Calculated properties

Formula, Symmetry, System, Functional, Result, observed
InGa3N3As, Cm, -, SevenNet-l3i5 (machine-learned potential), GH 34.99 GPa; aggregate Young's modulus Y (VRH) 93.56 GPa; ν (Hill average) 0.337; estimated Vickers hardness (empirical correlation) 5.284 GPa; polycrystalline longitudinal elastic wave velocity vl 4.905 km s⁻¹; polycrystalline transverse sound velocity 2.433 km s⁻¹, -
Cs2TiF4Cl2, C2/m, at a pressure of 2 GPa, hybrid DFT (HSE06), average volume per atom 22 Å3/atom, -
BaCu2GeSe4, I222, +0.75% biaxial strain in the (001) plane, PET-MAD-S 1.6+D3(BJ) (machine-learned potential), average volume per atom 25 Å3/atom, -
K2H2SSe, Pm, -, SevenNet-l3i5 (machine-learned potential), lowest q = 0 optical phonon frequency ν_opt (minus sign if imaginary) 59.86 cm-1, -
BaBiO2Cl, Cmcm, -, HSEsol, calculated min. direct gap 4.262 eV, "band gap 3.71 eV (powder, UV-vis diffuse reflectance)"
HfZrS3Se, Pm, -, PET-OMat-S+D3(BJ) (machine-learned potential), average volume per atom 22 Å3/atom, -
Au4TeSe5, I4/m, -, DFT (PBEsol), lowest q = 0 optical phonon frequency ν_opt (minus sign if imaginary) 40.16 cm-1, -
Zn3S2Te, P3m1, -1% isotropic strain within the (0001) plane, DFT (r2SCAN), strain perpendicular to the (0001) plane 0.607 %, -
LiC2O2, C2/m, +2% biaxial strain in the (010) plane, DFT (PBEsol), average volume per atom 11 Å3/atom, -
Cd4Pb2Se3STe2, C2, -, DFT (r2SCAN), average volume per atom 34 Å3/atom, -
CdPb4S5, Immm, -, DFT (PBEsol), compression modulus 62 GPa, -
BaAg2SnS2Te2, C2, -, DFT (r2SCAN), conduction-band effective mass 0.51 m0, -